With PBE0, we obtain for cubic sodium chlorate a static dielectric constant κ of 5.4. Measurements on NaClO3 (P213) find a static permittivity of 5.9 (G0_3, at 1.6 MHz).
Calculations on Mg2Si (Fm-3m) with r²SCAN-L yield an E_f of -0.19 eV atom⁻¹. When Mg2Si (Fm-3m) is measured, the formation enthalpy is -67 kJ/mol, or -0.23 eV/atom.
Calculations on PbO (P4/nmm) with B3LYP (remark: it relaxed far from the starting structure) yield an E_f of -1.22 eV atom⁻¹. In experiments on it, the formation enthalpy is -219.1 kJ/mol (red tetragonal).
With rVV10, we obtain for scandium(III) fluoride (Pm-3m) a unit cell dimension a of 4.062 Å. Measurements on it find a = 4.011 Å (ReO3 type, 298 K).
With rev-vdW-DF2, we obtain for CsCl-type caesium iodide (remark: without LO-TO splitting) an ω_max(Γ) of 63 1/cm. Measurements on it find a highest zone-centre phonon of 63.71 cm⁻¹ (measured phonon dispersion).
With HSEsol, we obtain for chalcopyrite CGSe an E_f of -0.64 eV atom⁻¹. As measured, it has a formation enthalpy of -316.6 kJ/mol, or -0.8203 eV/atom.
With DFT-r2SCAN, we obtain for sursassite Mn2Al3Si3O11(OH)3 a compression modulus of 144 GPa.
With BLYP, we obtain for cadmium monoxide (Fm-3m) a calculated energy band gap of 0.00 eV. Measurements on it find a band gap of 0.8 eV.